{"compound": "SnPtSe4", "space_group": "C2/m", "system": "2D sheet, layer count 2", "method": "HSE", "calculated lowest direct bandgap [eV]": 1.414}
{"compound": "(100) In3P2As surface", "space_group": "Imm2", "system": "d_slab = 4.2 Å", "method": "HSE06@PBE", "calculated lowest direct bandgap [eV]": 2.327}
{"compound": "SnSSe", "space_group": "P3m1", "system": "2D sheet, layer count 4", "method": "LDA (VWN)", "calculated lowest direct bandgap [eV]": 0.971}
{"compound": "2H-WTe2", "space_group": "P6_3/mmc", "system": "2D sheet, layer count 3", "method": "HSE", "calculated lowest direct bandgap [eV]": 1.509}
{"compound": "2H-WSSe", "system": "2D sheet, layer count 3", "measured": "WSSe (alloy, P63/mmc): optical gap 1.77 eV (1 layer, micro-photoluminescence peak)", "method": "r2SCAN+rVV10", "calculated lowest direct bandgap [eV]": 0.700}
{"compound": "(111) cuprite Cu2O surface", "system": "d_slab = 7.3 Å", "measured": "bulk Cu2O (cuprite, Pn-3m): band gap 2.0 eV", "method": "DFT-LDA", "calculated lowest direct bandgap [eV]": 0.608}
{"compound": "(11-20) ZnSiSe3 surface", "space_group": "R3c", "system": "d_slab = 6.5 Å", "method": "GGA-PBE", "remark": "doubtful: the cells may differ in a second way, such as a distortion that only some of them made, so their differences needn't come from the stated change", "calculated lowest direct bandgap [eV]": 0.589}
{"compound": "ZrO2", "system": "(010) film, about 10 Å thick", "method": "HSE06@PBE", "calculated lowest direct bandgap [eV]": 5.102}
{"compound": "HfTiN2Cl2", "space_group": "P2_1/m", "system": "2D sheet, layer count 2", "method": "rSCAN", "calculated lowest direct bandgap [eV]": 1.428}
{"compound": "Ge2N2O", "space_group": "Cmc21", "system": "(010) surface, 5.8 Å film", "method": "HSE06@PBE", "calculated lowest direct bandgap [eV]": 2.700}
{"compound": "1T-SnS2", "system": "2D sheet, layer count 4", "measured": "bulk SnS2 (P-3m1): smallest direct gap 2.88 eV (optical measurement)", "method": "PBEsol+D3(BJ)", "calculated lowest direct bandgap [eV]": 1.670}
{"compound": "SnO2", "space_group": "P3221", "system": "(0001) surface, 8.3 Å film", "measured": "SnO2 (P42/mnm): band gap 3.5 eV (n-type electrode)", "method": "GGA-PBEsol", "calculated lowest direct bandgap [eV]": 1.811}
{"compound": "(100) GaAlTeO6 surface", "space_group": "P-42_1m", "system": "d_slab = 4.6 Å", "method": "HSE06@PBE", "calculated lowest direct bandgap [eV]": 3.557}
{"compound": "(11-20) ferroelectric LiNbO3 surface", "system": "d_slab = 10.3 Å", "measured": "bulk LiNbO3 (R3c): smallest direct gap 3.8 eV (single crystal, optical absorption)", "method": "HSE06@PBE", "calculated lowest direct bandgap [eV]": 5.058}
{"compound": "RbO3Br", "space_group": "R3m", "method": "PBE0@PBE", "remark": "doubtful: the step to a band edge, which was taken from another method's bands, may not hold here", "calculated lowest direct bandgap [eV]": 6.297}
{"compound": "(10-10) Sr2MgH6 surface", "space_group": "P-3m1", "system": "d_slab = 14.1 Å", "method": "PBE0@PBE", "calculated lowest direct bandgap [eV]": 3.126}